* Pb2FeBiO6 [Fm-3m]: PBEsol+SOC D(E) averaged from about 0.2 eV below to about 0.2 eV above E_F 0.185 states/eV per atom, largest local magnetic moment (spin contribution) 3.505 Bohr magnetons, magnitude of the largest atomic orbital magnetic moment 0.031 Bohr magnetons
* ordered Hf0.5Zr0.25Ti0.25O2 [C2/m], +1% biaxial strain in the (001) plane: HSE06 CBM effective mass 1.06 m_e
* ordered Ca2IrNiAl0.5Ga0.5 [C2]: optPBE-vdW D(E) averaged from about 0.2 eV below to about 0.2 eV above E_F 0.546 states/eV per atom
* Cs2CrF2I4 [I4/mmm]: PET-OMat-S (machine-learned potential) mean atomic volume 40 Å³/atom
* Ba2CaAu [Pmmn], -2.4% biaxial strain in the (100) plane, other dimensions held: LDA D(E) averaged from about 0.2 eV below to about 0.2 eV above E_F 1.123 states/eV per atom
* Pd3Co2In2 [C2/m], +1.5% biaxial strain in the (100) plane: PBEsol (remark: doubtful: the average over energy may be far from the value at the Fermi level itself, and can even change the other way) D(E) averaged from about 0.2 eV below to about 0.2 eV above E_F 0.882 states/eV per atom
* Cd4ZnSe3STe [C2], C2 order with 40% unlike pairs: SevenNet-l3i5 (machine-learned potential) formation energy -0.6 eV/atom
* CsCl-type TiPd: SCAN mean atomic volume 16 Å³/atom; vs experimental value: volume 16.08 Å³/atom (diffraction)
* CaTcF6 [P312]: GAM formation energy -2.7 eV/atom
* In6WO12 [R-3], +0.8% biaxial strain in the (10-10) plane: PBEsol mean atomic volume 12 Å³/atom; vs experimental value: unstrained In6WO12 (R-3): volume 12.19 Å³/atom (diffraction)
* LiTiRhGe [F-43m]: PET-OMAD-S (machine-learned potential) mean atomic volume 13 Å³/atom
* FeSnPb [Ima2], no spin: BLYP (remark: doubtful: it includes the strain energy of another functional's geometry) energy relative to the ferromagnetically initialized state 595.6 meV per Fe atom